DFT results

| Formula | Symmetry | Case | expt. | Functional | Remark | Magnetic moment [Bohr magnetons per atom] |
|---|---|---|---|---|---|---|
| CrHf2N4Ti | P2/m, no. 10 | (100) plane strained biaxially by -1.5% | - | GGA-PBEsol | - | 0.14 |
| CuCo2Ni | P3m1 | - | - | GGA-PBE | - | 0.91 |
| A15 GaV3 | - | (001) plane strained biaxially by +1% | - | GGA-PBE | doubtful | 0.00 |
| isoferroplatinum (FePt3) | - | - | Fe0.25Pt0.75 (alloy, Fm-3m): saturation moment per atom 0.94 μB (4.2 K, magnetization) | PW91 | not the ground state | 1.05 |
| AsBiCo2O6 | Cmcm, no. 63 | - | - | PBE+U | - | 0.00 |
| Sr2HfRuO6 | C2/m | - | - | DFT-LDA | - | 0.19 |
| Bi2Mn4O9 | Pbam, no. 55 | - | - | PBE+U | - | 1.07 |
| Ca3Cr2O7 | Cmc21, no. 36 | - | - | PBE+U | - | 0.00 |